First-principles data

With DFT (r2SCAN), we obtain for NaCoRhF6 [P312, no. 149] (on the lattice of AgCoRhF6) (remark: doubtful) a calculated Eg of 1.75 eV.
Calculations on C6H4BrNO2 [P-1] (at 1.5 GPa) with r²SCAN+D3(BJ) yield a calculated Eg of 3.31 eV.
With B1WC, we obtain for RbKNaSb [P-6m2, no. 187] a calculated Eg of 0.99 eV.
Calculations on mercurous iodide [I4/mmm, no. 139] (-3% biaxial strain in the (001) plane) with DD-r²SCANH yield a calculated Eg of 2.24 eV. When HgI (I4/mmm) is measured, the band gap is 2.37 eV (at 300 K, by optical absorption, on a single crystal).
With hybrid DFT (HSE06), we obtain for Ti4NiAl5 [P4/mmm, no. 123] a calculated Eg of 0.00 eV.
With SCAN+rVV10, we obtain for ZrTe2O6 [P-3m1] a calculated Eg of 3.85 eV.
Calculations on YAlN2 [C2/m, no. 12] with r²SCAN0 yield a calculated Eg of 2.99 eV.
With hybrid DFT (HSE06), we obtain for PbMg7S6Se2 [P3m1, no. 156] (on the lattice of CdMg7S6Se2) a calculated Eg of 2.29 eV.
With WC, we obtain for Zr2PtNi3In2 [P-4m2] a calculated Eg of 0.00 eV.
With HSE06@PBE, we obtain for ordered Hf0.25Zr0.75O2 [P1, no. 1] (+1.5% biaxial strain in the (001) plane, other dimensions held) a calculated Eg of 5.77 eV.
With DD-PBE0, we obtain for Sc2BiSbSe6 [Cm, no. 8] (+1.5% shear strain between [001] and [010]) (remark: doubtful: the k-points may have missed a band edge, or a crossing of bands) a calculated Eg of 1.37 eV.
With MS2, we obtain for TaPd7 [Fm-3m, no. 225] a calculated Eg of 0.00 eV.
Calculations on Sr4Au3Sb [I4/mmm, no. 139] (-1% biaxial strain in the (001) plane) with r²SCAN+SOC yield a calculated Eg of 0.00 eV.
Calculations on ZnMnAsO [P4/nmm, no. 129] (spins up-down-up-down) with hybrid DFT (HSE06) yield a calculated Eg of 0.00 eV.
With HSE06+D3, we obtain for In2SeS [Cm] (remark: doubtful: it relaxed to a cell whose proportions differ from the given one's by over 8%) a calculated Eg of 2.30 eV.
Calculations on Pt5Ni2 [I4/mmm, no. 139] (+1.5% uniaxial strain along [110], other dimensions held) with HISS yield a calculated Eg of 0.00 eV.